Simulation summary

crystal	space group	system	method	result	measured
Sc2HfN	Immm	biaxially strained by +1.2% in the (001) plane	r²SCAN	a-axis length 3.343 angstrom; b 4.431 angstrom; unit-cell parameter c 9.955 angstrom; mass density 6.360 g/cm3; mean nearest-neighbour distance 2.233 angstrom; shortest bond length from N to its first coordination sphere 2.216 angstrom	-
BeAg2GeO4	I-4	-	r²SCAN	a-axis length 4.955 angstrom; unit-cell parameter c 7.670 angstrom; mass density 6.374 g/cm3; mean nearest-neighbour distance 1.847 angstrom	-
InGa2AsSb2	Cm	-	r²SCAN	a-axis length 14.34 angstrom; b 4.317 angstrom; unit-cell parameter c 6.125 angstrom; mass density 5.534 g/cm3; mean nearest-neighbour distance 2.568 angstrom; β (conventional cell) 115.0 deg	-
Zn3S2Se	R3m	+3% biaxial strain in the (0001) plane	r²SCAN	a-axis length 3.988 angstrom; unit-cell parameter c 28.07 angstrom; mass density 4.372 g/cm3; mean nearest-neighbour distance 2.369 angstrom; shortest bond length from Se to its first coordination sphere 2.448 angstrom; first-shell Se bond distance (max.) 2.463 angstrom	-
Zr3FeRh2	P4/mmm	-	PBEsol	a-axis length 3.211 angstrom; unit-cell parameter c 9.687 angstrom; mass density 8.900 g/cm3; mean nearest-neighbour distance 2.765 angstrom	-
In3GaB2As6	P3m1	-	r²SCAN	a-axis length 3.964 angstrom; unit-cell parameter c 19.82 angstrom; mass density 5.452 g/cm3; mean nearest-neighbour distance 2.352 angstrom	-
Ca2Cu2Ga	C2/m	-	r²SCAN	a-axis length 6.844 angstrom; b 8.961 angstrom; unit-cell parameter c 4.274 angstrom; mass density 4.488 g/cm3; mean nearest-neighbour distance 2.736 angstrom; mean interatomic distance between copper and its 10 nearest neighbouring atoms 2.875 angstrom	-
Nb2Pt	I4/mcm	-	r²SCAN	a-axis length 6.391 angstrom; unit-cell parameter c 5.205 angstrom; mass density 11.90 g/cm3; mean nearest-neighbour distance 2.702 angstrom; shortest bond length from Nb to its first coordination sphere 2.752 angstrom; first-shell Nb bond distance (max.) 2.762 angstrom	-
NaGaIn2Cl6	R-3	-	r²SCAN	a-axis length 7.326 angstrom; unit-cell parameter c 16.78 angstrom; mass density 3.418 g/cm3; mean nearest-neighbour distance 2.585 angstrom	-
AuCoS2	R-3m	-	PBEsol	a-axis length 3.316 angstrom; unit-cell parameter c 20.51 angstrom; mass density 8.165 g/cm3; mean nearest-neighbour distance 2.237 angstrom	-
manganese aluminum	Pm-3m	biaxially strained by +1% in the (111) plane	r²SCAN	a-axis length 3.055 angstrom; mass density 4.773 g/cm3; mean nearest-neighbour distance 2.624 angstrom; shortest bond length from Al to its first coordination sphere 2.624 angstrom; first-shell Al bond distance (max.) 2.653 angstrom; ε⊥ (normal to the (111) plane) -0.214 %	unstrained MnAl (CsCl type, Pm-3m): a = 2.98 Å; unstrained MnAl (τ (L1_0), P4/mmm): density = 5.2 g/cm³
ScInAlN3	P3m1	-2.25% uniaxial strain along [1-100]	r²SCAN	a-axis length 3.083 angstrom; unit-cell parameter c 7.671 angstrom; mass density 5.928 g/cm3; mean nearest-neighbour distance 2.135 angstrom; shortest bond length from Al to its first coordination sphere 2.057 angstrom; first-shell Al bond distance (max.) 2.150 angstrom	-
Mg4CuGa	I422	-	r²SCAN	a-axis length 6.616 angstrom; unit-cell parameter c 5.173 angstrom; mass density 3.381 g/cm3; mean nearest-neighbour distance 2.725 angstrom; shortest bond length from Cu to its first coordination sphere 2.586 angstrom; first-shell Cu bond distance (max.) 2.795 angstrom	-
AgP2	P21/c	+2% biaxial strain in the (100) plane	r²SCAN	a-axis length 6.114 angstrom; b 5.186 angstrom; unit-cell parameter c 8.000 angstrom; mass density 4.835 g/cm3; mean nearest-neighbour distance 2.312 angstrom; shortest bond length from P to its first coordination sphere 2.210 angstrom	AgP2 (P21/c): a = 6.217, b = 5.059, c = 7.806 Å (on the paper's own axes); unstrained AgP2 (P21/c): density = 5.01 g/cm³
AuGaTe2	P1	biaxially strained by +1% in the (001) plane	r²SCAN+D3(BJ)	a-axis length 4.382 angstrom; b 7.574 angstrom; unit-cell parameter c 8.136 angstrom; mass density 7.266 g/cm3; mean nearest-neighbour distance 2.578 angstrom; shortest bond length from Au to its first coordination sphere 2.509 angstrom	-
CuPt-ordered InAlP2	R3m	ε_[0001] = -1%, uniaxial	r²SCAN	a-axis length 4.026 angstrom; unit-cell parameter c 19.53 angstrom; mass density 3.702 g/cm3; mean nearest-neighbour distance 2.404 angstrom; shortest bond length from In to its first coordination sphere 2.503 angstrom; first-shell In bond distance (max.) 2.546 angstrom	-
Al3PSb2	I-4m2	biaxially strained by -1% in the (110) plane	r²SCAN	a-axis length 4.202 angstrom; unit-cell parameter c 17.64 angstrom; mass density 3.792 g/cm3; mean nearest-neighbour distance 2.536 angstrom; shortest bond length from Al to its first coordination sphere 2.443 angstrom; first-shell Al bond distance (max.) 2.630 angstrom	-
KCuCl2	I-42d	biaxially strained by -1.5% in the (001) plane	r²SCAN	a-axis length 7.009 angstrom; unit-cell parameter c 7.776 angstrom; mass density 3.017 g/cm3; mean nearest-neighbour distance 2.509 angstrom; shortest bond length from Cl to its first coordination sphere 2.320 angstrom; first-shell Cl bond distance (max.) 2.320 angstrom	-
Ga2AlBAs4	P-42m	-	r²SCAN	a-axis length 5.471 angstrom; unit-cell parameter c 5.432 angstrom; mass density 4.870 g/cm3; mean nearest-neighbour distance 2.266 angstrom	-
Fr2MnI2Cl4	I4/mmm	-0.5% biaxial strain in the (001) plane	r²SCAN	a-axis length 8.087 angstrom; unit-cell parameter c 9.573 angstrom; mass density 4.756 g/cm3; mean nearest-neighbour distance 2.720 angstrom; shortest bond length from Mn to its first coordination sphere 2.280 angstrom; first-shell Mn bond distance (max.) 2.280 angstrom	-
LiNaMoO4	I-4	-	r²SCAN	a-axis length 5.225 angstrom; unit-cell parameter c 8.180 angstrom; mass density 2.823 g/cm3; mean nearest-neighbour distance 1.879 angstrom	-
C11b Cr2Al	I4/mmm	-1.6% biaxial strain in the (110) plane	r²SCAN	a-axis length 2.921 angstrom; unit-cell parameter c 8.501 angstrom; mass density 6.000 g/cm3; mean nearest-neighbour distance 2.407 angstrom; shortest bond length from Al to its first coordination sphere 2.570 angstrom; first-shell Al bond distance (max.) 2.921 angstrom	unstrained Cr2Al (I4/mmm): a = 3.004, c = 8.646 Å (298 K), density = 5.633 g/cm³ (X-ray)
GaAl6P4As3	R3m	biaxially strained by +2% in the (11-20) plane	PBEsol	a-axis length 3.974 angstrom; unit-cell parameter c 68.69 angstrom; mass density 3.127 g/cm3; mean nearest-neighbour distance 2.411 angstrom; shortest bond length from Al to its first coordination sphere 2.399 angstrom; first-shell Al bond distance (max.) 2.491 angstrom	-
stannic oxide	P21	-	r²SCAN	a-axis length 5.430 angstrom; b 9.640 angstrom; unit-cell parameter c 5.757 angstrom; mass density 3.755 g/cm3; mean nearest-neighbour distance 1.930 angstrom; β (conventional cell) 117.8 deg	SnO2 (cassiterite, P42/mnm): density = 6.99 g/cm³ (gem-quality mineral)